{"formula": "Nb2O5", "sg": "P21/m", "case": "+2.4% uniaxial strain along [100]", "xc": "PBE+D3(BJ)", "remark": "doubtful", "average electron effective mass [m₀]": 0.98, "experiment": "Nb2O5 (α): electron mass = 4 m_e (oxygen-deficient, n-type, Seebeck effect)"}
{"formula": "NiPt3Pd2Au2", "sg": "Fmm2", "case": "+2.25% biaxial strain in the (010) plane", "xc": "AM05", "density of states within about 0.2 eV of the Fermi energy [states/eV per atom]": 1.524, "spin polarization P close to the Fermi level [%]": -44.74, "largest single-site spin moment (m_max) [Bohr magnetons]": 0.827}
{"formula": "In4Se3S", "sg": "Pm-3m", "case": "+3% uniaxial strain along [111], other dimensions held", "xc": "PET-OMat-S (machine-learned potential)", "strain energy [meV per atom]": 4.601, "σ (uniaxial, tension positive) [GPa]": 1.898}
{"formula": "ε-Ag2V4O11", "xc": "DFT-PBE", "theoretical band gap Eg [eV]": 0.7, "experiment": "Ag2V4O11 (C2/m): band gap = 2.1 eV (nanostructure, UV-vis absorption)"}
{"formula": "PbSnCSe", "sg": "R3m, No. 160", "xc": "r2SCAN+rVV10", "theoretical band gap Eg [eV]": 0.2}
{"formula": "alpha-V2O5", "sg": "Pmmn", "xc": "AM05", "remark": "doubtful: it includes the strain energy of another functional's geometry", "formation energy from the elements [eV per atom]": -2.3, "experiment": "formation enthalpy = -373 kcal/mol (298 K)"}
{"formula": "MoSiC2", "sg": "P3m1, No. 156", "xc": "DFT-r2SCAN", "lowest zone-centre optic mode frequency (negative when imaginary) [cm-1]": 93.95}
{"formula": "Li3Al2Sb2", "sg": "C2/m, No. 12", "xc": "LAK", "theoretical band gap Eg [eV]": 0.0}
{"formula": "CoNi2O4 spinel", "sg": "Fd-3m, No. 227", "xc": "DFT (LDA)", "remark": "doubtful", "density of states within about 0.4 eV of the Fermi energy [states/eV per atom]": 0.490, "spin polarization P close to the Fermi level [%]": -66.98, "largest single-site spin moment (m_max) [Bohr magnetons]": 2.166}
{"formula": "Na3SbS4", "sg": "I-43m, No. 217", "xc": "revTPSS", "atomic volume [A^3/atom]": 23, "experiment": "Na3SbS4 (P-421c): volume = 23.39 Å³/atom (diffraction)"}
{"formula": "ZnSiO3", "sg": "Ibam, No. 72", "case": "uniaxial strain ε = +1% along [010]", "xc": "DFT-PBEsol", "average electron effective mass [m₀]": 0.46}
{"formula": "vacancy-ordered double perovskite Cs2TeCl6", "sg": "Fm-3m, No. 225", "xc": "PET-OMat-S (machine-learned potential)", "G_Hill [GPa]": 4.96, "VRH-averaged elastic modulus E [GPa]": 11.61, "C11 [GPa]": 11.47, "C12 [GPa]": 3.08, "C44 [GPa]": 5.55, "Poisson's ratio from the Hill-averaged bulk and shear moduli": 0.171}
{"formula": "NbAlCoNi", "sg": "Pmmm", "xc": "PET-OMat-S (machine-learned potential)", "atomic volume [A^3/atom]": 13}
{"formula": "Hf3ZrO8", "sg": "P-4m2", "case": "+1.5% uniaxial strain along [100], other dimensions held", "xc": "DFT-PBE", "average nearest-neighbor distance ⟨dNN⟩ [angstrom]": 2.072, "shortest Zr–X distance (X in the first shell) [angstrom]": 2.074, "first-shell Zr bond distance (max.) [angstrom]": 2.089}
{"formula": "ordered Ga0.5Al0.5P", "sg": "P-4m2, No. 115", "case": "+0.5% isotropic strain within the (001) plane", "xc": "MACE-MPA-0 (machine-learned potential)", "atomic volume [A^3/atom]": 21}
{"formula": "SnGe2", "sg": "P-6m2", "case": "+1% biaxial strain in the (0001) plane", "xc": "GFN1-xTB (tight binding)", "atomic volume [A^3/atom]": 27}
{"formula": "RbCl", "sg": "Pm-3m, No. 221", "case": "+1% (110) biaxial strain, out-of-plane dimension fixed", "xc": "GLLB-SC", "average electron effective mass [m₀]": 0.42, "experiment": "unstrained RbCl (phase not stated): electron mass = 1.03 m_e (polaron mass, at 5 K or lower, cyclotron resonance)"}
{"formula": "GaInP2", "sg": "P3m1", "xc": "DFT-PBE", "theoretical lowest direct bandgap [eV]": 0.780, "experiment": "Ga0.5In0.5P (alloy, F-43m): band gap = 1.9 eV (298 K, direct, random alloy (disordered Ga/In))"}
{"formula": "LiSb", "sg": "P4/mmm, No. 123", "xc": "DFT-PBEsol", "density of states within about 0.2 eV of the Fermi energy [states/eV per atom]": 0.290, "mean magnitude of the group velocity on the Fermi surface [10⁵ m/s]": 13.28, "G_Hill [GPa]": 14.49, "VRH-averaged elastic modulus E [GPa]": 39.21, "C11 [GPa]": 129.0, "C12 [GPa]": 5.68}
{"formula": "Ga3AlP3As", "sg": "Amm2, No. 38", "case": "uniaxial strain ε = +2.4% along [100]", "xc": "PBE0@PBE", "theoretical band gap Eg [eV]": 2.5}
{"formula": "calcite-type NiCO3", "case": "+1% isotropic strain within the (0001) plane", "xc": "DFT-r2SCAN", "lattice strain Δd/d0 of the (0001) planes [%]": -0.955}
{"formula": "LiCd5O3F5", "sg": "R3m, No. 160", "case": "+1% isotropic strain within the (0001) plane", "xc": "DFT-PBEsol", "atomic volume [A^3/atom]": 15}
{"formula": "K2PdC2", "sg": "P-3m1, No. 164", "case": "uniaxial strain ε = +1.2% along [0001]", "xc": "DFT-HSE06", "theoretical lowest direct bandgap [eV]": 2.358, "experiment": "unstrained K2PdC2 (P-3m1): smallest direct gap = 2.55 eV (powder, diffuse reflectance)"}
{"formula": "GeBi2Se2Te2", "case": "sheet", "xc": "HSEsol", "theoretical band gap Eg [eV]": 0.6}
{"formula": "hexagonal BN", "case": "-1.5% isotropic strain within the (0001) plane", "xc": "DFT (LDA)", "theoretical band gap Eg [eV]": 3.5, "experiment": "unstrained BN (hexagonal, P63/mmc): band gap = 5.95 eV (single crystal, direct)"}
{"formula": "Ga3N2As", "sg": "I-4m2, No. 119", "xc": "DFT-PBE", "density of states within about 0.2 eV of the Fermi energy [states/eV per atom]": 0.098}
{"formula": "ordered Sc0.5In0.5N", "sg": "P4/mmm, No. 123", "xc": "DFT-PBE", "formation energy from the elements [eV per atom]": -0.7}
{"formula": "Sr2InFeSi2", "sg": "Pnma", "xc": "DFT-PBE", "largest single-site spin moment (m_max) [Bohr magnetons]": 0.770}
{"formula": "Ba2HfSnSe6", "sg": "P-3m1", "xc": "DFT-PBEsol", "formation energy from the elements [eV per atom]": -1.3}
{"formula": "CrMnP2", "sg": "P-3m1, No. 164", "xc": "DFT-PBE", "atomic volume [A^3/atom]": 12}
{"formula": "ordered PbTe0.5S0.5", "sg": "Cm, No. 8", "xc": "DFT-r2SCAN", "formation energy from the elements [eV per atom]": -0.6}
{"formula": "RuCoNi2", "sg": "C2/m, No. 12", "case": "with the lattice vectors of FeCoNi2", "xc": "LAK", "density of states within about 0.2 eV of the Fermi energy [states/eV per atom]": 1.269, "mean magnitude of the group velocity on the Fermi surface [10⁵ m/s]": 2.698}